With r2SCAN meta-GGA, we obtain for PtSi3Sr2 in Fmmm, No. 69 a calculated band gap of 0.00 eV.

Calculations on AuBr4Fe in P-42c, No. 112 with HSE06 hybrid DFT yield a calculated band gap of 1.90 eV.

Calculations on FeO6Sc2Ti in P1, No. 1 with HSE06 hybrid DFT yield a calculated band gap of 2.63 eV.

Calculations on CsKZnSn in P21/m with r2SCAN meta-GGA yield a calculated band gap of 0.26 eV.

With r2SCAN meta-GGA, we obtain for SrSc4S6 in Cmcm a calculated band gap of 0.00 eV.

Calculations on CaIrZn in Imma, No. 74 with r2SCAN meta-GGA yield a calculated band gap of 0.00 eV.

With HSE06 hybrid DFT, we obtain for C6H18AsCl2NSi2 in P-1, No. 2 a calculated band gap of 4.82 eV.

With HSE06 hybrid DFT, we obtain for CdCl6InTm in P-31c, No. 163 (remark: 4f levels left out) a calculated band gap of 3.82 eV.

With HSE06 hybrid DFT, we obtain for Rb3S8SnY3 in R-3m, No. 166 a calculated band gap of 1.64 eV.

With r2SCAN meta-GGA, we obtain for FORu in P4_12_12, No. 92 a calculated band gap of 0.00 eV.

Calculations on CoP3Si3 in P2_1, No. 4 with GW (G0W0@r²SCAN) yield a calculated band gap of 1.68 eV. When it is measured, the band gap is 1.46 eV (powder, diffuse reflectance).

With HSE06 hybrid DFT, we obtain for F5NaNp in C2/c, No. 15 a calculated band gap of 4.06 eV.

Calculations on Cs3La2S6Tb in C2/m, No. 12 with HSE06 hybrid DFT (remark: 4f levels left out) yield a calculated band gap of 3.22 eV.

Calculations on RbSc5Se8 in C2/m, No. 12 with HSE06 hybrid DFT yield a calculated band gap of 1.88 eV.

With HSE06 hybrid DFT, we obtain for InTiVF6 in C2/c a calculated band gap of 2.79 eV.

With r²SCAN+rVV10, we obtain for C20H14Br2 in P2_1/c, No. 14 a calculated band gap of 2.55 eV.